* GeS2 (space group P42/nmc): r²SCAN+rVV10 average volume per atom 22.2 Å^3/atom [experiment: GeS2 (I-42d): volume 22.88 Å³/atom (diffraction)]
* cubic magnesium dioxide, compare: mixture: RPBE against the same mixture RPBE energy relative to the mixture of competing phases 171 meV atom⁻¹
* Mn7Hg2Al10 (space group P4/nmm): r²SCAN average volume per atom 15.3 Å^3/atom
* Ce center in the {Y<sub>12</sub>}[Sc<sub>6</sub>Al<sub>2</sub>](Al<sub>12</sub>)O<sub>48</sub> lattice: VASP (LDA) lattice parameter a of the host crystal 12.115 angstrom, optical emission energy 2.458 eV, vibrational width (T = 300 K) 232 meV
* tetragonal LaMn<sub>2</sub>Si<sub>2</sub> (space group I4/mmm, No. 139): r²SCAN magnetization M 0.00 μB per atom [experiment: net moment 0.688 μB/atom (give or take 0.08, the ferromagnetic component of a canted order, at 3 K, by neutron diffraction, on a powder)]
* GaSb doped to 10^20.15 cm⁻³ with zinc and grown at 700 °C with the anion chemical potential a fraction 1 of the way from the anion-poor to the anion-rich limit: VASP (PBEsol with hybrid band edges) log₁₀ of the free-hole density n<sub>h</sub> in cm⁻³ 20.15, log10 of the compensating charge concentration in cm⁻³ 17.97, dopant chemical potential relative to saturation -0.229 eV
* GaAs:Zn (50% GaSb, [Zn] = 10^17.5 cm⁻³, growth temperature 550 °C, anion share 0.3): HSE (33% exact exchange) defect energies with PBEsol corrections in mass action log₁₀ of the free-hole density n<sub>h</sub> in cm⁻³ 17.45
* Al<sub>3</sub>Sc with 1% Ti substituted for Sc: VASP (PBEsol), unrelaxed γ<sub>APB</sub> (cross-slip plane) 563 mJ/m², solute-induced change in lattice parameter -0.136 %
* Tm2Pd2Pb (space group P4/mbm): r²SCAN calculated density 11.70 g/cm³, energy relative to competing phases -45 meV atom⁻¹, DOS(E<sub>F</sub>) 0.51 per eV per atom
* VV⁰ with Sn at a back site in 3C-SiC strained by (+0.4%, −2%, −2%): our DFT code (PBE, 216 sites) D value 1016 MHz, rhombic fine-structure parameter E 51.1 MHz, A<sub>iso</sub>(¹³C, C1) 86.6 MHz, anisotropic hyperfine constant b of ¹³C at C1 18.4 MHz
* tetragonal CsPbOF (space group P4/nmm, No. 129), (001)-oriented surface: r²SCAN+rVV10 semilocal ionisation potential IP = E<sub>vac</sub> − E<sub>V</sub> 4.77 eV, semi-local DFT electron affinity (EA) 1.96 eV
* tetragonal LaRh<sub>2</sub>Si<sub>2</sub> (space group I4/mmm, No. 139), (001)-oriented surface: PET-MAD N<sub>2</sub> dissociation TS energy from a machine-learning potential on structures it optimized -0.20 eV, non-dissociative N<sub>2</sub> adsorption energy for structures optimised and evaluated with a machine-learning interatomic potential -1.06 eV, dissociative adsorption energy of N<sub>2</sub> with fragments on neighboring sites, relaxed and evaluated with a machine-learned potential -3.51 eV